{"formula": "Rb₃Co₂H₉", "sg": "P6₃/mmc, #194", "xc": "HSE06", "theoretical energy band gap [eV]": 3.94}
{"formula": "NbMo₂Te₂Se₄", "sg": "P3m1, #156", "xc": "HSE06", "theoretical energy band gap [eV]": 0.00}
{"formula": "Ca₃Ni₃(AsO₄)₄", "sg": "P2₁/c, #14", "xc": "r²SCAN+U", "theoretical energy band gap [eV]": 2.62}
{"formula": "gold(III) iodide", "sg": "P1̄, #2", "xc": "HSE06", "theoretical energy band gap [eV]": 0.70}
{"formula": "RbAgTe", "sg": "Pmma, #51", "xc": "r²SCAN+rVV10", "theoretical energy band gap [eV]": 1.55}
{"formula": "KCa2Cd2Sb3", "sg": "Pnma", "xc": "HSE06", "theoretical energy band gap [eV]": 0.55}
{"formula": "SrCaLa₂S₄", "sg": "P2/m, #10", "xc": "HSE06", "theoretical energy band gap [eV]": 0.00}
{"formula": "Sc₂CrVO₆", "sg": "R3, #146", "xc": "HSE06", "theoretical energy band gap [eV]": 3.18}
{"formula": "NdAuSn", "sg": "P6₃/mmc, #194", "xc": "HSE06", "remark": "4f levels left out", "theoretical energy band gap [eV]": 0.00}
{"formula": "Fe3Co2Pt3", "sg": "Immm", "xc": "HSE06", "theoretical energy band gap [eV]": 0.00}
{"formula": "BaPdCm2O5", "sg": "P4/mbm", "xc": "HSE06", "theoretical energy band gap [eV]": 3.67}
{"formula": "Li₃Dy₂ErS₆", "sg": "C2/m, #12", "xc": "HSE06", "remark": "4f levels left out", "theoretical energy band gap [eV]": 2.86}
{"formula": "Y₃SnN₂", "sg": "P6₃/mmc, #194", "xc": "HSE06", "theoretical energy band gap [eV]": 0.00}
{"formula": "winstanleyite (titanium tellurite)", "xc": "HSE06", "theoretical energy band gap [eV]": 4.13}
{"formula": "Rb₃AlBi₂", "sg": "Ibam, #72", "xc": "HSE06", "theoretical energy band gap [eV]": 0.60}
{"formula": "PbNbS₂", "sg": "P6₃/mmc, #194", "xc": "HSE06", "theoretical energy band gap [eV]": 0.00}
{"formula": "Na₂NpI₆", "sg": "R3̄, #148", "xc": "HSE06", "theoretical energy band gap [eV]": 2.31}
{"formula": "TlCuCoCl₅", "sg": "P1, #1", "xc": "HSE06", "theoretical energy band gap [eV]": 1.95}
{"formula": "C₂H₇N₃O₃", "sg": "Pna2₁, #33", "xc": "r²SCAN+rVV10", "theoretical energy band gap [eV]": 3.07}
{"formula": "Ca₃P₄", "sg": "Fdd2, #43", "xc": "HSE06", "theoretical energy band gap [eV]": 1.47}
{"formula": "MnAu₆In₂", "sg": "P4₂/mnm, #136", "xc": "r2SCAN", "theoretical energy band gap [eV]": 0.00}
{"formula": "In2CrBr4", "sg": "I4/mmm", "xc": "HSE06", "theoretical energy band gap [eV]": 0.15}
{"formula": "K₂Cd(N₃)₄", "sg": "C2/m, #12", "xc": "HSE06", "theoretical energy band gap [eV]": 4.14}
{"formula": "Nb₃Te₄Se₂", "sg": "P3m1, #156", "xc": "HSE06", "theoretical energy band gap [eV]": 0.00}
{"formula": "LiTiO2", "sg": "P-1", "xc": "HSE06", "theoretical energy band gap [eV]": 1.36}
{"formula": "YNi₄Sn", "sg": "Cmmm, #65", "xc": "r2SCAN", "theoretical energy band gap [eV]": 0.00}
{"formula": "Sc₃Pt₂Zn", "sg": "P3̄m1, #164", "xc": "r2SCAN", "theoretical energy band gap [eV]": 0.00}
{"formula": "Na₂CuMnF₈", "sg": "C2/m, #12", "xc": "HSE06", "theoretical energy band gap [eV]": 4.30}
{"formula": "orthorhombic cobalt ditelluride", "xc": "HSE06", "theoretical energy band gap [eV]": 0.00, "observed": "band gap 0 eV (a metal, no gap)"}
{"formula": "ScCr₃O₉", "sg": "Cc, #9", "xc": "HSE06", "theoretical energy band gap [eV]": 2.27}
{"formula": "Sc₂Ni₃Ge", "sg": "R3̄m, #166", "xc": "r2SCAN", "theoretical energy band gap [eV]": 0.00}
{"formula": "HgZnSe₂", "sg": "Cm, #8", "xc": "GW (G₀W₀@r²SCAN)", "theoretical energy band gap [eV]": 0.87}